Computed values

Calculations on a Be-for-Si substitution in eulytite (Bi₄Si₃O₁₂) (substitution level 1/6) with HSE06 hybrid DFT yield a computed widest band gap in the vicinity of the Fermi level of 4.579 eV, a computed gap between the highest occupied and lowest unoccupied levels of 0.092 eV, a net spin magnetisation per cell of 2 μB and a highest spin magnetic moment among all atomic sites of 0.153 μB. Experiment gives undoped Bi4Si3O12 (I-43d) an optical gap of 4.35 eV (single crystal, transmission cut-off wavelength).
Calculations on YCuSe₂ (P3m1) with HSE06 hybrid DFT yield a computed widest band gap in the vicinity of the Fermi level of 2.093 eV and a computed gap between the highest occupied and lowest unoccupied levels of 2.093 eV.
Calculations on a neutral At vacancy in Cs2NaLuAt6 (Fm-3m) (30-atom cell) with HSE06 hybrid DFT yield a computed widest band gap in the vicinity of the Fermi level of 1.927 eV, a computed gap between the highest occupied and lowest unoccupied levels of 0.663 eV, a net spin magnetisation per cell of 1 μB and a highest spin magnetic moment among all atomic sites of 0.140 μB.
With HSE06 hybrid DFT, we obtain for a Te-for-Br substitution in Cs₂HfBrI₅ (I4mm) (substitution level 1/4) a computed widest band gap in the vicinity of the Fermi level of 1.577 eV, a computed gap between the highest occupied and lowest unoccupied levels of 0.929 eV, a net spin magnetisation per cell of 1 μB and a highest spin magnetic moment among all atomic sites of 0.540 μB.
Calculations on Mg₂Zn₃Te₅ (I4̄m2) with DD-r2SCANH yield a computed widest band gap in the vicinity of the Fermi level of 2.873 eV and a computed gap between the highest occupied and lowest unoccupied levels of 2.873 eV.
With HSE06 hybrid DFT, we obtain for a neutral O vacancy in Ba₄Bi₂O (P2₁/m) (28-atom supercell) a computed widest band gap in the vicinity of the Fermi level of 0.443 eV, a net spin magnetisation per cell of 0.000 μB and a highest spin magnetic moment among all atomic sites of 0.000 μB.
Calculations on an In-for-Cu substitution in 3R-YCuO₂ (substitution level 1/13) with r2SCAN+rVV10 yield a computed widest band gap in the vicinity of the Fermi level of 1.422 eV and a computed gap between the highest occupied and lowest unoccupied levels of 1.422 eV. In the lab, undoped YCuO2 (phase not stated) shows an optical gap of 3.5 eV.
With HSE06 hybrid DFT, we obtain for a Bi-for-Si substitution in orthorhombic SiS₂ (Ibam) (substitution level 1/16) a computed widest band gap in the vicinity of the Fermi level of 2.413 eV, a computed gap between the highest occupied and lowest unoccupied levels of 1.116 eV, a net spin magnetisation per cell of 1 μB and a highest spin magnetic moment among all atomic sites of 0.287 μB.
Calculations on a neutral Zn antisite on the Mg site (4-fold site) in Mg₂Zn₄S₅Te (P3) (36-atom supercell) with HSE06 hybrid DFT yield a computed widest band gap in the vicinity of the Fermi level of 3.287 eV and a computed gap between the highest occupied and lowest unoccupied levels of 3.287 eV.
With revTPSS, we obtain for a Ga-for-Si substitution (next to 1 Ge and 3 Si) in SiGe (P2₁/m) (substitution level 1/16) a computed widest band gap in the vicinity of the Fermi level of 0.404 eV and a computed gap between the highest occupied and lowest unoccupied levels of 0.000 eV. Experiment gives Si0.5Ge0.5 (alloy, amorphous) an optical gap of 1.45 eV (film, hydrogenated a-Si,Ge:H, about 50 at.% Ge, glow discharge, Tauc plot).
Calculations on a neutral Zn vacancy (site 4 of 6) in HgZn₆S₅Se₂ (R3m) (42-atom supercell) with DFT (PBEsol) yield a computed widest band gap in the vicinity of the Fermi level of 0.779 eV and a computed gap between the highest occupied and lowest unoccupied levels of 0.000 eV.
With vdW-DF3-opt2, we obtain for a La-for-Sr substitution (next to 1 Br, 2 Cl and 3 P) in Sr₄P₂ClBr (P2/m) (substitution level 1/16) a computed widest band gap in the vicinity of the Fermi level of 1.216 eV and a computed gap between the highest occupied and lowest unoccupied levels of 0.000 eV.